First-principles data

[PBEsol] Cs4H4TeSSe2 [#8]: crystal density = 3.583 g/cm3, mean nearest-neighbor separation = 2.090 Å, cell parameter a = 9.300 Å, b lattice parameter = 11.67 Å, c = 8.002 Å, β (conventional cell) = 114.4 degrees
[r2SCAN] MgPdF6 [#148]: crystal density = 4.236 g/cm3, mean nearest-neighbor separation = 1.923 Å, cell parameter a = 4.953 Å, c = 13.55 Å, ⟨d⟩ from the Mg site to its 6 NNs = 1.989 Å [observed: density = 4.21 g/cm³ (LiSbF6 type, X-ray), a = 4.98 Å (powder)]
[r2SCAN] CdSrBaSb2 [#36]: crystal density = 5.390 g/cm3, mean nearest-neighbor separation = 3.114 Å, cell parameter a = 4.850 Å, b lattice parameter = 18.69 Å, c = 7.897 Å, ⟨d⟩ from the Cd site to its 4 NNs = 2.962 Å
[HSE06] GaSc2Y3N6 [#12]: crystal density = 5.559 g/cm3, mean nearest-neighbor separation = 2.251 Å, cell parameter a = 10.31 Å, b lattice parameter = 4.726 Å, c = 6.569 Å, β (conventional cell) = 107.7 degrees
[r2SCAN] NaAcPb2Se3S [Immm]: crystal density = 6.679 g/cm3, mean nearest-neighbor separation = 3.036 Å, cell parameter a = 6.101 Å, b lattice parameter = 6.183 Å, c = 12.30 Å, mean separation ⟨d⟩ between sulfur and its 6 closest neighbors = 3.051 Å
[HSE06] LiKF2 [#12]: crystal density = 2.376 g/cm3, mean nearest-neighbor separation = 2.043 Å, cell parameter a = 6.004 Å, b lattice parameter = 11.87 Å, c = 5.122 Å, β (conventional cell) = 105.1 degrees
[PBEsol] Sn7Se2Te5 [#12]: crystal density = 6.498 g/cm3, mean nearest-neighbor separation = 3.048 Å, cell parameter a = 14.56 Å, b lattice parameter = 4.384 Å, c = 13.10 Å, β (conventional cell) = 96.16 degrees
[HSE06] Ca2MgTeO6 [C2/m]: crystal density = 4.656 g/cm3, mean nearest-neighbor separation = 2.006 Å, cell parameter a = 9.479 Å, b lattice parameter = 5.489 Å, c = 5.495 Å, β (conventional cell) = 125.1 degrees
[r2SCAN] Sn3MoS6Se2 [#12]: crystal density = 4.607 g/cm3, mean nearest-neighbor separation = 2.520 Å, cell parameter a = 12.77 Å, b lattice parameter = 7.544 Å, c = 7.314 Å, β (conventional cell) = 124.8 degrees
[r2SCAN] PbSr2 [#225]: crystal density = 4.851 g/cm3, mean nearest-neighbor separation = 3.490 Å, cell parameter a = 8.060 Å, ⟨d⟩ from the Pb site to its 8 NNs = 3.490 Å
[r2SCAN] GaNi4Fe3 [#123]: crystal density = 8.581 g/cm3, mean nearest-neighbor separation = 2.502 Å, cell parameter a = 3.634 Å, c = 6.918 Å, ⟨d⟩ from the Ni site to its 14 NNs = 2.662 Å
[r2SCAN] LiNiYSi2 [#119]: crystal density = 4.505 g/cm3, mean nearest-neighbor separation = 2.497 Å, cell parameter a = 3.968 Å, c = 9.866 Å, ⟨d⟩ from the Li site to its 4 NNs = 2.360 Å